GFN1-xTB (tight binding) gives As incorporated on the Ge sublattice in GeSi5 in P-3m1, no. 164 (1 out of 8) a calculated largest energy gap near the Fermi level of 0.408 eV and a calculated energy of the lowest unoccupied state relative to the highest occupied state of 0.000 eV. PBE gives the (001) facet of CrGeTe2 in Pnnm, no. 58 (slab thickness = 6.1 Å) a work function φ of 4.51 eV. PBEsol predicts that a neutral Al monovacancy (next to 9 Al, 3 Os and 2 Ru) in OsRuAl4 in C2/m, no. 12 (periodic cell with 36 atoms) has a mean radial shift ⟨Δr⟩ of the defect's first neighbours (negative if inward) of -0.036 Å and a greatest distance moved by any host atom of 0.250 Å. LDA gives Fe3Ni2Au3 in P2/m, no. 10 (remark: doubtful) an average DOS within approximately ±0.4 eV of the Fermi level of 0.984 states/eV per atom. Experimentally, In0.5Ga0.5N (alloy, wurtzite, P63mc) has a band gap of 1.75 eV (film, 295 K, optical absorption). PBE0@PBE gives the (010) facet of ordered In0.5Ga0.5N in Pmc21, no. 26 (slab thickness = 17.5 Å) a calculated lowest direct bandgap of 2.089 eV. PBEsol gives V substituting for Ti in rutile TiO2 in P42/mnm (1 in 8) a unit cell dimension a of 4.588 Å, a cell parameter along the c axis of 2.928 Å, a doped-site bond distance d_avg, averaged over the 6 nearest neighbours of 1.918 Å and a relative change in mean atomic volume of -0.761 %. MACE-MPA-0 (machine-learned potential) predicts that the (0001) facet of ordered Sn0.5Ge0.5 in R-3m, no. 166 (14.3-Å-thick slab passivated with hydrogen) has a surface energy referenced to the bulk and molecular H2 of 0.306 J m-2. r²SCAN+rVV10 predicts that the (100) facet of tungsten digermanide (WGe2) in I4/mmm, no. 139 (slab thickness = 8.4 Å) has a work function φ of 4.88 eV. PBEsol gives Te substituting for As in GaAlAsP in I212121 (1 in 8) a calculated largest energy gap near the Fermi level of 1.197 eV and a calculated energy of the lowest unoccupied state relative to the highest occupied state of 0.000 eV. MACE-MPA-0 (machine-learned potential) predicts that Zn incorporated on the Pt sublattice in Cu3Au-type TiPt3 (1 out of 24) has an energy of substitution of 0.68 eV. PBE+D3(BJ) gives a nanosheet of Pt2SSeTe2 in P3m1, no. 156 (thickness of 2 layers) an average nearest-neighbor distance of 2.575 Å, an out-of-plane distance between the outermost atoms of 17.60 Å and an avg. interlayer spacing of 9.817 Å. RPBE gives the (100) facet of ordered W0.5Mo0.5Si2 in C2/m, no. 12 (slab thickness = 3.9 Å) a work function φ of 4.33 eV. PBEsol predicts that Na3P2NO6 in Imm2, no. 44 has an average distance d_avg from P to the 2 nearest atoms of 1.523 Å. PBE+D4 gives a neutral In-on-Se antisite defect (site 1 of 2) in ε-indium monoselenide (biaxial ε∥ = -2% on (0001), 32 atoms/cell) (remark: doubtful: the moment doesn't fit the electron count, so bands are partly filled on this k-mesh) a M_tot per cell of 0.556 μ_B and a maximum spin magnetic moment on a single atom of 0.146 μ_B. r2SCAN predicts that N incorporated on the S sublattice in defect chalcopyrite zinc thiogallate (1 out of 20) has a calculated largest energy gap near the Fermi level of 1.734 eV and a calculated energy of the lowest unoccupied state relative to the highest occupied state of 1.026 eV. MACE-MPA-0 (machine-learned potential) predicts that lutetium scandate (LuScO3) in P3m1, no. 156 has a formation energy of -3.67 eV/atom. PBEsol predicts that the (11-20) facet of lithium bismuthate (LiBiO3) in R-3c, no. 167 (slab thickness = 8.1 Å) has an electron affinity of 6.88 eV. LDA predicts that the (10-10) facet of Ga6AsP2Sb3 in P31m, no. 157 (slab thickness = 6.2 Å) has an electron affinity of 4.77 eV. optB86b-vdW gives the (110) facet of NbWC2 in P4/mmm, no. 123 (slab thickness = 4.4 Å) a calculated band-gap energy of 0.00 eV. PBEsol predicts that the (100) facet of Hf4CN in Cmmm, no. 65 (slab thickness = 15.2 Å) (remark: doubtful: it includes the strain energy of another functional's geometry) has a surface energy σ of 2.71 J m-2. PBE predicts that the (100) facet of tin antimonide (SnSb) in I-4m2, no. 119 (slab thickness = 12.1 Å) has a surface energy σ of 0.28 J m-2. r2SCAN gives S incorporated on the N sublattice (site 3 of 6) in HfZr4TiN6 in Cm, no. 8 (1 out of 18) an average DOS within approximately ±0.4 eV of the Fermi level of 0.304 states/eV per atom. PBEsol predicts that the (11-20) surface of SnCdTe2 in R-3m (8.7 Å film) has an average nearest-neighbor distance of 2.855 Å, a distance between the top and bottom atomic planes of the slab of 7.223 Å and a minimum nearest-neighbour distance of 2.816 Å. PET-OMat-S (machine-learned potential) predicts that Se substituting for S in ZrOS in P213 (1 in 8) has an energy of substitution of 0.51 eV. PBEsol+D3 gives a sheet of HgSbSe3 an IP of 5.45 eV. PBEsol gives a neutral Ga vacancy (site 1 of 2) in defect chalcopyrite CdGa2Se4 in I-4 (35-atom cell) (remark: doubtful) a M_tot per cell of 1 μ_B. PBEsol predicts that the (10-10) facet of PtZnSn2 in P-3m1, no. 164 (slab thickness = 15.2 Å) has a work function φ of 4.31 eV. PBEsol predicts that Cs2ZnS2O6 in R-3m, no. 166 has a formation energy of -1.61 eV/atom. PBEsol predicts that the (010) facet of GeSi2N4 in P21/m, no. 11 (slab thickness = 4.4 Å) has an IP of 5.98 eV. PBE predicts that the (100) facet of K4OI2 in I4/mmm, no. 139 (slab thickness = 5.4 Å) has an average nearest-neighbor distance of 2.843 Å, a distance between the top and bottom atomic planes of the slab of 3.608 Å and a minimum nearest-neighbour distance of 2.509 Å. PBE gives As incorporated on the Se sublattice (site 1 of 2) in NbSeTe in P-6m2, no. 187 (1 out of 12) (remark: doubtful: it includes the strain energy of another functional's geometry) an energy of substitution of 1.33 eV. As measured, WS2 (R3m) has an electron affinity of 3.62 eV (film, 1 layer, inverse photoemission with UPS). r2SCAN gives a nanosheet of tungsten disulphide (WS2) in P63/mmc, no. 194 (1 layer thick) an electron affinity of 3.85 eV.